Computed values

HISS+SOC run on Zn2Pd4Sc3 (C2/m) finished: average DOS within approximately ±0.2 eV of the Fermi level = 0.358 states/eV per atom
DFT (PBEsol) run on TiRb2BrCl5 (I4mm), uniaxial strain ∥ [110]: +1.5% finished: computed band-gap energy = 1.73 eV
DFT (PBEsol) run on LaZnHfAs3 (P21/m), +2.4% uniaxial strain along [001] finished: average DOS within approximately ±0.4 eV of the Fermi level = 0.146 states/eV per atom, strain energy per atom = 3.223 meV/atom, stress along the uniaxial loading direction (positive for tension) = 1.835 GPa
DFT (PBEsol) run on Ga5N2P2As (Imm2) (remark: doubtful) finished: hole eff. mass (directional harmonic avg.) = 0.169 m0
r2SCAN meta-GGA run on RuCo4NiTi2 (R-3m) (remark: doubtful) finished: average DOS within approximately ±0.2 eV of the Fermi level = 0.717 states/eV per atom, spin polarisation near the Fermi level = -13.64 %, maximum local spin moment = 1.807 Bohr magnetons
WC run on MoVSnS6 (P3m1), at 2 gigapascals finished: total magnetic moment per atom = 0.11 μB per atom
DFT (PBEsol) run on TiHf2SiO8 (Cmm2) finished: ε_s = 63.8
AM05 run on Mg2HgTe3 (Imm2) finished: average volume per atom = 34.9 Å3/atom
HSE06 hybrid DFT run on MgSnSe2 (Pmc2_1), same cell size and shape as PbMgSe2 finished: average distance from each atom to its closest neighbor = 2.593 Å, average of the 3 shortest interatomic distances from the Sn site = 2.755 Å
PBEsol+DMFT run on Ag2CoSiTe4 (I-42m) finished: highest long-lived on-site d-electron moment in the paramagnetic (PM) phase = 1.900 Bohr magnetons, maximum equal-time d-shell moment = 2.009 Bohr magnetons
HSE06 hybrid DFT run on LaScOSe2 (P4/nmm) finished: computed band-gap energy = 0.83 eV
HSEsol run on KO2I (C2/c) finished: computed lowest direct band-gap energy E_dir = 2.430 eV, median of the optical transition energies = 8.392 eV
r2SCAN+rVV10 run on Pt2Hf3S7Se3 (P3m1) (remark: doubtful: it includes the strain energy of another functional's geometry) finished: E_f = -1.25 eV/atom
PET-OMAD-S+D3(BJ) (machine-learned potential) run on C6H16Al2Cl4N2 (P-1) finished: average volume per atom = 10.7 Å3/atom
r2SCAN+rVV10 run on Al2Ag3Cu3Ni2 (Pm) (remark: doubtful: it includes the strain energy of another functional's geometry) finished: E_f = 0.10 eV/atom
MACE-MPA-0 (machine-learned potential) run on AlGa (R-3m), -1.5% biaxial strain in the (0001) plane finished: strain energy per atom = 2.306 meV/atom, avg. in-plane stress (+ = tension) = -1.519 GPa
DFT (PBEsol) run on ZnPt2Sc (P4/mmm) finished: compression modulus = 172 GPa
r2SCAN meta-GGA run on powellite (calcium molybdate), at 8 gigapascals finished: average volume per atom = 12.0 Å3/atom; vs experiment: CaMoO4 (I41/a) at ambient pressure: volume 12.99 Å³/atom (298 K, diffraction)
HSE06 hybrid DFT run on Li2HAsS4 (P1) finished: mass density = 2.254 g/cc, average distance from each atom to its closest neighbor = 2.010 Å, lattice parameter along the a axis = 5.440 Å, cell parameter along the b axis = 5.531 Å, c lattice constant = 6.511 Å, average of the 4 shortest interatomic distances from the As site = 2.175 Å
optB88-vdW run on Hg4MgS5 (P6_3mc) (remark: doubtful: it includes the strain energy of another functional's geometry) finished: E_f = -0.62 eV/atom
HSE06+D3(BJ) run on C2N4O4Se3 (C2/c) (remark: doubtful: it includes the strain energy of another functional's geometry) finished: E_f = 0.43 eV/atom
HSE06 hybrid DFT run on TiNb4C4 (I4/m), +2% uniaxial strain along [110], other dimensions held finished: average DOS within approximately ±0.2 eV of the Fermi level = 0.368 states/eV per atom
DFT (PBEsol) run on HfZrPt12In2 (I4/mmm), +3% biaxial strain in the (110) plane finished: average volume per atom = 16.3 Å3/atom
HSE06 hybrid DFT run on BaIn6Si2 (P4/mmm) finished: average DOS within approximately ±0.2 eV of the Fermi level = 0.431 states/eV per atom
SevenNet-0 (machine-learned potential) run on CoFe5MnGe (P2/m), P2/m-ordered, unlike-pair fraction 29% finished: E − E(Pm ordering) = -5.434 meV/atom
revTPSS run on Al3Co3Nb2 (P4mm), uniaxial strain ∥ [110]: +2.25% finished: average DOS within approximately ±0.2 eV of the Fermi level = 0.709 states/eV per atom
vdW-DF3-opt2 run on zinc-blende GaN (F-43m) finished: compression modulus = 180 GPa; vs experiment: GaN (hexagonal, P63mc): bulk modulus 188 GPa
DFT (PBEsol) run on Ti3Au5 (P4/mmm) finished: average DOS within approximately ±0.2 eV of the Fermi level = 0.926 states/eV per atom, maximum local spin moment = 0.001 Bohr magnetons, spin polarisation near the Fermi level = 11.15 %
PET-OMat-S (machine-learned potential) run on Ta3Ti3WIr5 (Cmm2) finished: average volume per atom = 15.8 Å3/atom
r2SCAN meta-GGA run on ZnHg2Mg2Te5 (I-4m2) finished: effective mass of electrons = 0.10 m0
DFT (PBEsol) run on SnGe2SeTe2 (Cm), uniaxial strain ∥ [010]: +0.75% finished: average volume per atom = 26.5 Å3/atom
HSE06+D3(BJ) run on sodium hydrogen selenide (P4mm) (remark: doubtful) finished: hole eff. mass (directional harmonic avg.) = 1.141 m0